Calculations on HfTi2N3 (P21/m) with DFT (PBE) yield a longitudinal speed of sound in a polycrystal of 7.557 km/s, a transverse speed of sound in a polycrystal of 4.447 km/s and an elastic Debye temperature of 672.5 K.
Calculations on Ga3PAsSb (Cm) with DFT (PBEsol) yield a longitudinal speed of sound in a polycrystal of 4.862 km/s, a transverse speed of sound in a polycrystal of 2.827 km/s and an elastic Debye temperature of 325.9 K.
Calculations on spinel CdIn2O4 (Fd-3m) with SevenNet-0+D3(BJ) (machine-learned potential) yield a longitudinal speed of sound in a polycrystal of 5.246 km/s, a transverse speed of sound in a polycrystal of 2.390 km/s and an elastic Debye temperature of 331.0 K.
With PW91, we obtain for CsCl-type GaIr (Pm-3m) (in the unit cell of IrAl) (remark: doubtful: differences from other cells or methods may come from unequal k-meshes, smearings or other settings) a longitudinal speed of sound in a polycrystal of 5.117 km/s, a transverse speed of sound in a polycrystal of 2.357 km/s and an elastic Debye temperature of 329.9 K.
With SevenNet-0 (machine-learned potential), we obtain for cubic germanium monosulfide (Fm-3m) a longitudinal speed of sound in a polycrystal of 4.595 km/s, a transverse speed of sound in a polycrystal of 2.495 km/s and an elastic Debye temperature of 304.2 K.
Experiment gives Fe (Im-3m) a longitudinal speed of sound of 5950 m/s (293 K) and a Debye temperature of 467 K (bulk Fe, approximate value). Experiment gives Fe (cubic) a transverse speed of sound of 3.23 km/s (0 K). Calculations on fcc iron (Fm-3m) with DFT (PBEsol) (remark: not the ground state; doubtful) yield a longitudinal speed of sound in a polycrystal of 7.683 km/s, a transverse speed of sound in a polycrystal of 4.496 km/s and an elastic Debye temperature of 691.4 K.
With MACE-MPA-0 (machine-learned potential), we obtain for ordered Mg0.5Zn0.5In2O4 (F-43m) a longitudinal speed of sound in a polycrystal of 5.782 km/s, a transverse speed of sound in a polycrystal of 3.014 km/s and an elastic Debye temperature of 425.0 K.
Calculations on Ca3AsCl3 (Pm-3m) with PET-MAD-S 1.6 (machine-learned potential) yield a longitudinal speed of sound in a polycrystal of 5.382 km/s, a transverse speed of sound in a polycrystal of 3.247 km/s and an elastic Debye temperature of 355.7 K.
With PET-MAD-S 1.6 (machine-learned potential), we obtain for tin(IV) sulfide (SnS2) (Fd-3m) a longitudinal speed of sound in a polycrystal of 4.457 km/s, a transverse speed of sound in a polycrystal of 2.578 km/s and an elastic Debye temperature of 297.1 K.
Calculations on wurtzite Si0.5Ge0.5 with r2SCAN meta-GGA yield a longitudinal speed of sound in a polycrystal of 6.606 km/s, a transverse speed of sound in a polycrystal of 4.023 km/s and an elastic Debye temperature of 476.6 K.
With EAM (force field), we obtain for B2 nickel monoaluminide (Pm-3m) a longitudinal speed of sound in a polycrystal of 4.972 km/s, a transverse speed of sound in a polycrystal of 2.134 km/s and an elastic Debye temperature of 302.8 K.
With MACE-MPA-0 (machine-learned potential), we obtain for Pt4In5Ga3 (P-43m) a longitudinal speed of sound in a polycrystal of 3.257 km/s, a transverse speed of sound in a polycrystal of 1.336 km/s and an elastic Debye temperature of 162.8 K.
In the lab, PbTiO3 (P4mm) shows a Debye temperature of 337 K (polycrystal, calorimetric, specific heat). With PET-OMat-S (machine-learned potential), we obtain for cubic lead titanium oxide a longitudinal speed of sound in a polycrystal of 5.994 km/s, a transverse speed of sound in a polycrystal of 3.331 km/s and an elastic Debye temperature of 475.6 K.
When LaIn3 (Pm-3m) is measured, the Debye temperature is 194 K (calorimetric, specific heat at 1.5-4.2 K). Calculations on LaIn3 (Pm-3m) with PET-OMat-S (machine-learned potential) yield a longitudinal speed of sound in a polycrystal of 3.340 km/s, a transverse speed of sound in a polycrystal of 1.857 km/s and an elastic Debye temperature of 203.8 K.
With PET-OMat-S (machine-learned potential), we obtain for Cr4CN3 (Pm-3m) (at 7.5 GPa) a longitudinal speed of sound in a polycrystal of 7.992 km/s, a transverse speed of sound in a polycrystal of 4.292 km/s and an elastic Debye temperature of 698.2 K.
With MACE-MPA-0 (machine-learned potential), we obtain for Ca3NP (Pm-3m) a longitudinal speed of sound in a polycrystal of 7.191 km/s, a transverse speed of sound in a polycrystal of 4.315 km/s and an elastic Debye temperature of 512.6 K.